First-principles data

Formula & Symmetry & Case & measured & Functional & V/N [A^3/atom] \\
\hline
cubic SrSnNbTiO6 & F-43m, no. 216 & +1.5% biaxial strain in the (001) plane & - & DFT (PBE) & 13.1 \\
Mo2STe3 & Imm2 & -1% biaxial strain in the (010) plane & - & optB88-vdW & 25.1 \\
monoclinic ordered Ga0.25Al0.75N & Cc, no. 9 & - & - & DFT (PBEsol) & 10.7 \\
hexagonal B2NSb & P-6m2, no. 187 & - & - & rev-vdW-DF2 & 15.4 \\
monoclinic LaScAlBiO6 & Pm, no. 6 & - & - & DFT (PBEsol) & 13.1 \\
tetragonal BaCa2PAs & P4mm, no. 99 & -1.6% biaxial strain in the (100) plane & - & DFT (PBE) & 35.9 \\
rhombohedral Mg2CdZnO4 & R3m, no. 160 & at 3 GPa & - & DFT (PBE) & 10.5 \\
orthorhombic Cd3S2Se & Imm2, no. 44 & - & - & revPBE+D3 & 26.3 \\
PdAu6AgIn2 & P3m1 & - & - & DFT (PBE) & 20.7 \\
cubic Li2AuSn & F-43m, no. 216 & +2.4% biaxial strain in the (111) plane & unstrained Li2AuSn (F-43m): volume = 16.68 Å³/atom (diffraction) & DFT (PBEsol) & 17.3 \\
monoclinic ordered Sn0.25Ge0.125Si0.625 & Cm, no. 8 & +1% uniaxial strain along [100] & - & MACE-MPA-0 (machine-learned potential) & 24.3 \\
orthorhombic AgAuO & Cmme, no. 67 & +2.4% uniaxial strain along [100] & - & r2SCAN+D4 & 17.4 \\
anatase HfO2 & I41/amd, no. 141 & - & HfO2 (P21/c): volume = 11.53 Å³/atom (diffraction) & MACE-MPA-0 (machine-learned potential) & 14.2 \\
orthorhombic In3AlNSb3 & Pmm2, no. 25 & +1% biaxial strain in the (001) plane & - & PBE+D3(BJ) & 28.2 \\
tetragonal KCuTiN2 & P-4m2, no. 115 & +0.5% biaxial strain in the (001) plane & - & DFT (PBEsol) & 15.7 \\
trigonal ordered Mg0.75Zn0.25O & P3m1, no. 156 & - & - & DFT (PBE) & 12.2 \\
Sc2H3P3O9 & P63/m & - & volume = 13.52 Å³/atom (293 K, diffraction) & CHGNet 0.3.0+D3(BJ) (machine-learned potential) & 13.2 \\
tetragonal Ba3Zr3In2C2 & P-4m2, no. 115 & - & - & rev-vdW-DF2 & 26.4 \\
Si & - & - & volume = 20.02 Å³/atom (diffraction) & DFT (PBEsol) & 20.1 \\
cubic ZnAl2Se4 & Fd-3m, no. 227 & - & ZnAl2Se4 (I-4): volume = 23.58 Å³/atom (diffraction) & SevenNet-0 (machine-learned potential) & 21.9 \\
rhombohedral ordered Cd0.5Hg0.5Se & R3m, no. 160 & - & - & Stillinger-Weber (force field) & 27.9 \\
rhombohedral CuHFCl & R3m, no. 160 & +2% biaxial strain in the (0001) plane & - & r2SCAN+D4 & 17.4 \\
trigonal ordered Cd0.25Zn0.75O & P3m1, no. 156 & - & - & DFT (PBEsol) & 12.7 \\
Cs3Gd2Br9 & R-3c & - & - & PBE+U & 41.0 \\